According to DFT (PBEsol), Zn3CdS2SeTe (Cm) has an orientationally averaged effective hole mass (harmonic average) of 0.245 m_e and an energy of mixing ΔE_mix (reference states: Cd4S2SeTe and Zn4S2SeTe, both in space group Pm) of 14.95 meV/atom.
At the PBE+D3(BJ) level, a bismuth dopant on a selenium site (next to 3 Ta) in tantalum tungsten selenide (TaWSe4) (P-6m2) (dopant: Bi, 25%) shows a D(E) averaged from about 0.4 eV below to about 0.4 eV above EF of 0.226 states/eV per atom.
According to DFT (PBEsol), SnGeO4 (P21/c) has a volume of 10.7 A^3/atom.
According to CHGNet 0.3.0 (machine-learned potential), titanium iron nickel oxide (TiFe2Ni3O8) (C2/m) has a transverse sound velocity vt of the polycrystalline aggregate of 2.587 km s⁻¹ and a Debye temperature (elastic) of 391.1 K.
In experiments on ZrAl3 (phase not stated), the work function is 3.31 eV (1400 K, approximate). At the DFT (PBEsol) level, the D023 zirconium trialuminide (100) surface (6.0-Å-thick slab) shows an electron work function of 4.35 eV.
At the DFT (r2SCAN) level, the tantalum monocarbide (110) surface (F-43m) (3.4-Å-thick slab) shows a mean nearest-neighbour distance of 2.005 angstrom, a film thickness (nucleus to nucleus) of 1.788 angstrom and a min. internuclear distance of 2.005 angstrom.
At the DFT (r2SCAN) level, lanthanum aluminum iron oxide (LaAlFe2O6) (R32) shows a D(E) averaged from about 0.4 eV below to about 0.4 eV above EF of 0.267 states/eV per atom, a degree of spin polarisation around EF of -15.83 % and a maximum spin magnetic moment on a single atom of 4.051 μB.
At the DFT (PBE) level, a (110) surface slab of indium (ca. 15 Å thick) shows a lattice parameter a of 4.628 angstrom, a cell parameter along the b axis of 4.873 angstrom, a mean nearest-neighbour distance of 3.293 angstrom and a thickness t measured between outermost atomic centres of 11.86 angstrom.
According to DFT (r2SCAN), PbAlGeH (P3m1) has a lattice parameter a of 4.198 angstrom, a mass per unit volume of 6.602 g/cm^3, a mean nearest-neighbour distance of 2.110 angstrom and a Pb–neighbour distance averaged over the 3 closest atoms of 2.546 angstrom.
According to DFT (r2SCAN), a bismuth dopant on a tin site in GeSiCSn (R3m) (1 out of 7) (remark: doubtful) has a D(E) averaged from about 0.4 eV below to about 0.4 eV above EF of 0.125 states/eV per atom.
At the PBEsol+D3(BJ) level, the neutral silicon vacancy (site 2 of 3) in Ge3Si3N8 (Pm) (28-atom cell, chemical potentials of the pure elements) (remark: doubtful: it includes the strain energy of another functional's geometry) shows a formation energy of 11.79 eV.
According to DFT (PBEsol), an iron dopant on a copper site in CoCu intermetallic (P63/mmc) (1 out of 18) has a lattice parameter a of 2.460 angstrom, a unit-cell edge length c of 8.280 angstrom, an average bond length at the dopant site (12 nearest neighbors) of 2.476 angstrom and a per-atom volume change ΔV/V0 of -0.055 %.
At the DFT (PBE) level, an yttrium dopant on a strontium site (site 1 of 2) in Ba2Sr2MoRuO8 (C2) (1 out of 6) (remark: doubtful) shows a maximum spin magnetic moment on a single atom of 0.316 μB.
According to PBE+D3(BJ), the neutral selenium vacancy (site 2 of 3) in Bi2Sb2Se3Te3 (Cm) (30-atom supercell) has an average outward breathing displacement of the defect's nearest neighbours of -0.138 angstrom and a largest host-atom relaxation distance of 0.320 angstrom.
At the PET-OMat-S+D3(BJ) (machine-learned potential) level, a lead dopant on an indium site (site 1 of 2) in InGaPSb (Pm) (1 out of 8) shows an energy of substitution of 0.93 eV.
As measured, the (111) surface of Cu2O (Pn-3m) has an ionisation energy of 5.62 eV (cuprite, simple cubic, (111) face, 300 K, photoemission with 6 eV laser light). At the DFT (PBEsol) level, the copper(I) oxide (111) surface (Pn-3m) (7.3-Å-thick slab) shows a VBM depth below vacuum of 4.89 eV.